Calculated properties

SnVAsO₆ (P312) | HSE06 (remark: not the ground state; without LO-TO splitting) | top zone-centre optical mode 752 1/cm
1T-stannic selenide | LDA (remark: without LO-TO splitting) | top zone-centre optical mode 245 1/cm
NiAs-type IrSb | PET-OMAD-S (machine-learned potential) (remark: without LO-TO splitting) | top zone-centre optical mode 182 1/cm
ScPb₂NbO₆ (Amm2) | PBEsol (remark: without LO-TO splitting) | top zone-centre optical mode 733 1/cm
AgCu (P4/nmm) | r²SCAN (remark: without LO-TO splitting) | top zone-centre optical mode 214 1/cm
alpha-arsenic(III) selenide, uniaxial strain ∥ [001]: -1% | HSE06+D3(BJ) (remark: without LO-TO splitting) | top zone-centre optical mode 294 1/cm
RbVTe₃ (C222₁) | MACE-MPA-0 (machine-learned potential) (remark: doubtful: it relaxed to a cell whose proportions differ from the given one's by over 8%; without LO-TO splitting) | top zone-centre optical mode 241 1/cm
iron monosilicide (Pm3̄m), biaxially strained by +1% in the (001) plane | HISS (remark: without LO-TO splitting) | top zone-centre optical mode 328 1/cm; vs expt.: unstrained FeSi (cubic B20, P213): highest zone-centre phonon = 436 cm⁻¹ (Raman scattering)
Ni₂AuCd (P4/mmm), uniaxial strain ∥ [100]: -1% | PET-MAD-S 1.6 (machine-learned potential) (remark: without LO-TO splitting) | top zone-centre optical mode 226 1/cm
MoSi2-type Au2Al (I4/mmm) | HSE06 (remark: without LO-TO splitting) | top zone-centre optical mode 193 1/cm
GaBrI₂ (P1̄), pressurized to 8 GPa | HSE06+D3 (remark: without LO-TO splitting) | top zone-centre optical mode 305 1/cm
In₇P₂AsSb₄ (R3m) | PET-OMAD-S (machine-learned potential) (remark: without LO-TO splitting) | top zone-centre optical mode 297 1/cm
Cs₃RbAs₄H₄ (P1), pressurized to 3 GPa | MACE-MPA-0+D3(BJ) (machine-learned potential) (remark: without LO-TO splitting) | top zone-centre optical mode 1763 1/cm
Ti₄In₃ (P6/mmm) | WC (remark: without LO-TO splitting) | top zone-centre optical mode 283 1/cm
In₅GaAs₂Sb₄ (P3m1) | PET-OMat-S (machine-learned potential) (remark: without LO-TO splitting) | top zone-centre optical mode 220 1/cm
LaPt₂Cd₂ (I4/mmm) | MACE-MPA-0 (machine-learned potential) (remark: without LO-TO splitting) | top zone-centre optical mode 144 1/cm
V₂Cu₃Ir₃ (P6̄m2) | PBEsol (remark: without LO-TO splitting) | top zone-centre optical mode 294 1/cm
YSi2 (P6/mmm), +1.2% uniaxial strain along [1-100] | HISS (remark: without LO-TO splitting) | top zone-centre optical mode 458 1/cm
GdSnN (P4/nmm), pressurized to 2 GPa | HSEsol (remark: without LO-TO splitting) | top zone-centre optical mode 550 1/cm
WRhCu2 (P4/mmm) | SG4 (remark: without LO-TO splitting) | top zone-centre optical mode 232 1/cm
Sn₃Ge₂Si₃ (P3m1), pressurized to 0.5 GPa | PET-OMat-S (machine-learned potential) (remark: without LO-TO splitting) | top zone-centre optical mode 358 1/cm
Ag₂CdVTe₄ (I4̄2m) | SevenNet-0 (machine-learned potential) (remark: without LO-TO splitting) | top zone-centre optical mode 202 1/cm
NaAlNH (P6₃mc) | HSE06 (remark: without LO-TO splitting) | top zone-centre optical mode 1660 1/cm
Heusler Rh₂CuSn | PBEsol (remark: without LO-TO splitting) | top zone-centre optical mode 214 1/cm
In3Ga3Al2Sb8 (R3m) | PBEsol (remark: without LO-TO splitting) | top zone-centre optical mode 313 1/cm
WO3 (Pm-3m), +2.4% biaxial strain in the (111) plane | r²SCAN (remark: without LO-TO splitting) | top zone-centre optical mode 571 1/cm
Au2ZnSiSe2S2 (C2), on the lattice of Ag2ZnSiSe2S2 | PBEsol (remark: without LO-TO splitting) | top zone-centre optical mode 470 1/cm
Sc₂Co₃Ga (R3̄m), uniaxial strain ∥ [11̄00]: +0.5% | PBEsol (remark: without LO-TO splitting) | top zone-centre optical mode 351 1/cm
HfTi₃Mo₂Pt₂ (I4mm) | r²SCAN (remark: without LO-TO splitting) | top zone-centre optical mode 298 1/cm
Si3Ge7 (R3m), +1% biaxial strain in the (0001) plane | PBEsol (remark: without LO-TO splitting) | top zone-centre optical mode 455 1/cm
V₄Au₂CN (P3̄m1) | PBEsol (remark: without LO-TO splitting) | top zone-centre optical mode 733 1/cm
CdRh₂Sn (Fm3̄m) | PET-OMAD-S (machine-learned potential) (remark: without LO-TO splitting) | top zone-centre optical mode 185 1/cm